Calculated properties

When MnFeCo2Ni4 (C2/m) is calculated with MEAM (force field), the volume is 11 Å³ per atom.
In experiments on SnO2 (P42/mnm), the volume is 11.92 Å³/atom (diffraction). When fluorite-type SnO2 is calculated with PET-OMAD-S (machine-learned potential), the volume is 11 Å³ per atom.
When LaCoGa4 (Pmma) is calculated with GGA-PBE, the volume is 18 Å³ per atom.
When ZrSSe (P21/m) is calculated with optB88-vdW, the volume is 25 Å³ per atom.
When Li7NbO6 (R3) is calculated with PET-OMat-S (machine-learned potential), the volume is 9 Å³ per atom.
We ran PET-OMat-S (machine-learned potential) on BaSrHf2O6 (Fm-3m) and found that its volume is 15 Å³ per atom.
Experiment gives InGaO3 (P63/mmc) a volume of 11.42 Å³/atom (diffraction). We ran SevenNet-0 (machine-learned potential) on InGaO3 (R32) and found that its volume is 12 Å³ per atom.
We ran GGA-PBE on CsKCl2 (R-3m) (-0.5% biaxial strain in the (0001) plane) and found that its volume is 38 Å³ per atom.
In experiments on YTe (Fm-3m), the volume is 28.30 Å³/atom (diffraction). When rock salt YTe is calculated with r²SCAN, the volume is 29 Å³ per atom.
When Al4Te2SeS (P3m1) is calculated with LDA, the volume is 26 Å³ per atom.
We ran r²SCAN on ScIn3N4 (Cm) and found that its volume is 15 Å³ per atom.
When Pb2SSe (C2/m) (+1% biaxial strain in the (001) plane) is calculated with r²SCAN, the volume is 28 Å³ per atom.
We ran GGA-PBEsol on LiSbS2 (Pmmm) (at 8 GPa) and found that its volume is 19 Å³ per atom.
Experimentally, CuScO2 (R-3m) has a volume of 12.75 Å³/atom (diffraction). We ran RPBE on 3R-CuScO2 and found that its volume is 13 Å³ per atom.
When NaTl-type LiCd (Fd-3m) is calculated with GGA-PBEsol, the volume is 18 Å³ per atom.
Experiment gives unstrained SiO2 (P3221) a volume of 12.56 Å³/atom (diffraction). When low quartz (SiO2) (-1% uniaxial strain along [0001]) is calculated with WC, the volume is 13 Å³ per atom.
We ran PET-OMAD-S (machine-learned potential) on CdZnS2 (P3m1) and found that its volume is 22 Å³ per atom.
We ran GGA-PBEsol on Sc4YN5 (R-3m) and found that its volume is 12 Å³ per atom.
We ran PET-OMAD-S (machine-learned potential) on Li7BiO6 (R3) and found that its volume is 10 Å³ per atom.
In experiments on unstrained NbPO5 (Pnma), the volume is 14.25 Å³/atom (diffraction). We ran GGA-PBEsol on β-NbPO5 (Pnma) (-2% uniaxial strain along [100]) and found that its volume is 15 Å³ per atom.
When RuNiSi4 (R-3m) is calculated with AM05, the volume is 14 Å³ per atom.
Measurements on SrTiO3 (Pm-3m) at ambient pressure find a volume of 11.91 Å³/atom (diffraction). When SrTiO3 (P4mm) (at 5 GPa) is calculated with rigid-ion Morse (force field), the volume is 12 Å³ per atom.
When Sn4C3Ge (Amm2) is calculated with GGA-PBEsol, the volume is 19 Å³ per atom.
We ran LAK on K3NaTe2O8 (P-3m1) and found that its volume is 17 Å³ per atom.